Within GGA-PBE, L12 NbRu3 is found to have an incompressibility of 276 GPa.

Within SevenNet-0 (machine-learned potential), trigonal ZrSi2C3 (space group P3m1, No. 156) is found to have an incompressibility of 193 GPa.

Within MACE-MPA-0 (machine-learned potential), rock-salt NbC (space group Fm-3m) (on the lattice of NbN) is found to have an incompressibility of 391 GPa. In experiments on NbC (Fm-3m), the bulk modulus is 307 GPa (initial value from lattice parameter compression, shock-based marker pressure scale, high-pressure X-ray diffraction).

Within TPSS, cubic PbZrO3 (space group Pm-3m, No. 221) is found to have an incompressibility of 165 GPa. When PbZrO3 (orthorhombic perovskite, Pbam) is measured, the bulk modulus is 154 GPa.

cubic Co (space group Fm-3m, No. 225) was studied in LDA, where its incompressibility equals 276 GPa. As measured, it has a bulk modulus of 182 GPa (300 K).

Within MACE-MPA-0 (machine-learned potential), trigonal TaNb3N4 (space group P3m1, No. 156) is found to have an incompressibility of 222 GPa.

Within GGA-PBE, hexagonal CaReH9 (space group P6_3/mmc, No. 194) is found to have an incompressibility of 42 GPa.

Within PET-OMAD-S (machine-learned potential), Sc3GaAlN5 (space group Cm) is found to have an incompressibility of 213 GPa.

HfGe4SiN8 (space group R3m) was studied in PET-OMAD-S (machine-learned potential), where its incompressibility equals 240 GPa.

Within GGA-PBEsol, rhombohedral PbCdTe2 (space group R-3m, No. 166) is found to have an incompressibility of 50 GPa.

Cs2LiAlI6 (space group P4/mmm) was studied in PET-OMAD-S (machine-learned potential), where its incompressibility equals 14 GPa.

monoclinic HfZr3N4 (space group C2/m, No. 12) was studied in SevenNet-0 (machine-learned potential), where its incompressibility equals 265 GPa.

Within GGA-PBE, Mo is found to have an incompressibility of 261 GPa. Experimentally, Mo (Im-3m) has a bulk modulus of 263 GPa (bcc, polycrystal).

orthorhombic Cr2MoO9 (space group Cmmm, No. 65) was studied in PET-OMAD-S (machine-learned potential), where its incompressibility equals 166 GPa.

Au3Zn (space group Pm-3m) was studied in optB88-vdW, where its incompressibility equals 138 GPa.

Within SevenNet-0 (machine-learned potential), Pb4C3Ge (space group P-43m) is found to have an incompressibility of 69 GPa.